Computed values

H2MnO2, sheet, +1% biaxial strain in its plane / GGA-PBEsol (remark: without LO-TO splitting) / top zone-centre optical mode 3733 cm^-1
AgHgO (silver mercury oxide) [P4/mmm] / GGA-PBE (remark: without LO-TO splitting) / top zone-centre optical mode 462 cm^-1
calcium carbodiimide (CaCN2) [R-3m] / GGA-PBE (remark: without LO-TO splitting) / top zone-centre optical mode 2050 cm^-1; vs experimental value: highest zone-centre phonon = 2031 cm⁻¹ (powder, IR absorption)
InGaSb2 [P3m1] / GGA-PBEsol (remark: without LO-TO splitting) / top zone-centre optical mode 205 cm^-1
SbNb2AsO10 [Pm] / PET-OMAD-S (machine-learned potential) (remark: without LO-TO splitting) / top zone-centre optical mode 946 cm^-1
SnGeO2 [P4/nmm], +3% biaxial strain in the (001) plane / r²SCAN+rVV10 (remark: without LO-TO splitting) / top zone-centre optical mode 526 cm^-1
ZrAsBr, free-standing 2D crystal, +1% biaxial strain in its plane / GGA-PBEsol (remark: without LO-TO splitting) / top zone-centre optical mode 261 cm^-1
MgCdZn4O6 (magnesium cadmium zinc oxide) [Cm] / MACE-MPA-0+D3(BJ) (machine-learned potential) (remark: without LO-TO splitting) / top zone-centre optical mode 573 cm^-1
1T-HfSe2 [P-3m1], -1.5% biaxial strain in the (0001) plane / rev-vdW-DF2 (remark: without LO-TO splitting) / top zone-centre optical mode 222 cm^-1
ordered Hf0.5Ti0.5O2 [I-4m2], at 5 GPa / GGA-PBE (remark: without LO-TO splitting) / top zone-centre optical mode 688 cm^-1
RuCoPdSi6 (ruthenium cobalt palladium silicide) [P3m1] / PET-OMat-S (machine-learned potential) (remark: without LO-TO splitting) / top zone-centre optical mode 361 cm^-1
ordered Zn0.5Cd0.5Te [P-4m2], +3.6% biaxial strain in the (001) plane / PET-OMat-S (machine-learned potential) (remark: without LO-TO splitting) / top zone-centre optical mode 152 cm^-1
BiSbSeTe2, sheet / GGA-PBEsol (remark: without LO-TO splitting) / top zone-centre optical mode 181 cm^-1
B2 CoFe, -2% biaxial strain in the (001) plane / GGA-PBE (remark: without LO-TO splitting) / top zone-centre optical mode 248 cm^-1
ordered Si0.5Ge0.5 [Pmma], -3% biaxial strain in the (100) plane / GFN1-xTB (tight binding) (remark: without LO-TO splitting) / top zone-centre optical mode 448 cm^-1; vs experimental value: Si0.5Ge0.5 (diamond-type random alloy, Fd-3m): highest zone-centre phonon = 490 cm⁻¹ (film, 300 K, Raman scattering)
marcasite-type osmium diantimonide, -2% uniaxial strain along [100] / PET-OMat-S (machine-learned potential) (remark: without LO-TO splitting) / top zone-centre optical mode 233 cm^-1
Ba4HfZr3O12 (barium hafnium zirconium oxide) [Im-3m] / MACE-MPA-0 (machine-learned potential) (remark: without LO-TO splitting) / top zone-centre optical mode 728 cm^-1
In4NPAs2 [P-42m] / GFN1-xTB (tight binding) (remark: without LO-TO splitting) / top zone-centre optical mode 376 cm^-1
Ga3AlAs4 [Cm], +1% biaxial strain in the (001) plane, other dimensions held / MACE-MPA-0 (machine-learned potential) (remark: without LO-TO splitting) / top zone-centre optical mode 321 cm^-1
ordered CdS0.5Se0.5 [P4/mmm] / PET-OMat-S (machine-learned potential) (remark: without LO-TO splitting) / top zone-centre optical mode 188 cm^-1
MgCdAl4O8 [F-43m] / SevenNet-l3i5 (machine-learned potential) (remark: without LO-TO splitting) / top zone-centre optical mode 810 cm^-1
LiFeSbO4 [Pnma] / PET-OMat-S (machine-learned potential) (remark: not the ground state; without LO-TO splitting) / top zone-centre optical mode 759 cm^-1
RuNiSi2 (ruthenium nickel silicide) [P21], -0.8% biaxial strain in the (100) plane / PET-OMat-S (machine-learned potential) (remark: without LO-TO splitting) / top zone-centre optical mode 435 cm^-1
zinc silicon nitride (ZnSiN2) [R3m], +1.6% biaxial strain in the (0001) plane, other dimensions held / PET-OMAD-S (machine-learned potential) (remark: without LO-TO splitting) / top zone-centre optical mode 988 cm^-1